| Formula | Space group | Theory | Remark | Result | experimental value |
|---|---|---|---|---|---|
| CsIn2SbSe2 | P-4m2 | DFT-HSE06 | - | calculated least direct gap 0.88 eV; calculated band gap with spin-orbit coupling 0.70 eV | - |
| Rb4LiCuAl2P4 | Pmm2 | r2SCAN+rVV10 | - | calculated least direct gap 0.27 eV | - |
| scheelite-type SrMoO4 | - | DFT-HSE06 | - | calculated least direct gap 5.23 eV | - |
| PbSiTeO6 | P312 | DFT-HSE06 | - | calculated least direct gap 4.05 eV; calculated band gap with spin-orbit coupling 3.70 eV | - |
| NdInO3 | Pnma | DFT-HSE06 | 4f levels left out | calculated least direct gap 4.26 eV | optical gap 4.13 eV (powder, diffuse reflectance) |
| MgZnSn2As4 | I-4 | DFT-HSE06 | - | calculated least direct gap 0.98 eV; calculated band gap with spin-orbit coupling 0.87 eV | - |
| cubic GaV4S8 | - | DFT-HSE06 | - | calculated least direct gap 0.96 eV | band gap 0.26 eV (cubic lacunar spinel, single crystal, 300 K, infrared reflectivity) |
| ScNbO4 | Cmcm | DFT-HSE06 | - | calculated least direct gap 5.03 eV | ScNbO4 (monoclinic wolframite-type, P2/c): band gap 4.8 eV (powder, UV-vis diffuse reflectance) |
| ordered In2Se2.5S0.5 | C2/m | r2SCANh | - | calculated least direct gap 0.72 eV; density 5.77 g/cm³; energy above competing phases 92 meV/atom | - |
| BiBO3 | P2_1/c | DFT-HSE06 | - | calculated least direct gap 4.43 eV; calculated band gap with spin-orbit coupling 3.95 eV | - |
| Li2PbTeO6 | R3 | DFT-HSE06 | - | calculated least direct gap 2.72 eV; calculated band gap with spin-orbit coupling 2.55 eV | - |
| MgZnMoO5 | C2/m | DFT-HSE06 | - | calculated least direct gap 4.12 eV; calculated band gap with spin-orbit coupling 4.08 eV | - |
| CaF2 | P4_2/mnm | DFT-HSE06 | - | calculated least direct gap 8.98 eV | CaF2 (fluorite, Fm-3m): smallest direct gap 11.7 eV (single crystal, Γ15-Γ1 interband transition, above exciton peak, reflection spectra) |
| Sc2TeO6 | P321 | DFT-HSE06 | - | calculated least direct gap 5.07 eV; calculated band gap with spin-orbit coupling 4.97 eV | - |
| Mg2SbI | I-42d | DFT-HSE06 | - | calculated least direct gap 2.44 eV | - |
| RbAg2I3 | Pnma | DFT-HSE06 | - | calculated least direct gap 3.25 eV | - |
| Cd2Fe(BF4)2F6 | P-1 | HSEsol | - | calculated least direct gap 2.31 eV; calculated band gap with spin-orbit coupling 2.15 eV; density 3.65 g/cm³; energy above competing phases 23 meV/atom | - |
| CaSn2S3 | P-3m1 | DFT-HSE06 | - | calculated least direct gap 0.86 eV; calculated band gap with spin-orbit coupling 0.81 eV | - |
| BeAl2C2 | I-4 | DFT-r2SCAN | - | calculated least direct gap 1.48 eV | - |
| Li2Sr2Mg2SiTe3 | P-3m1 | DFT-r2SCAN | - | calculated least direct gap 1.81 eV | - |
| AgGaP2S6 | Pbca | DFT-HSE06 | - | calculated least direct gap 3.33 eV | - |
| RbLi11TaSb3S16 | P-1 | DFT-PBEsol | - | calculated least direct gap 2.14 eV | - |
| Mg2BeAsBrCl2 | P-3m1 | DFT-HSE06 | - | calculated least direct gap 2.51 eV | - |
| NaSiBO4 | Pca2_1 | DFT-HSE06 | - | calculated least direct gap 7.53 eV | - |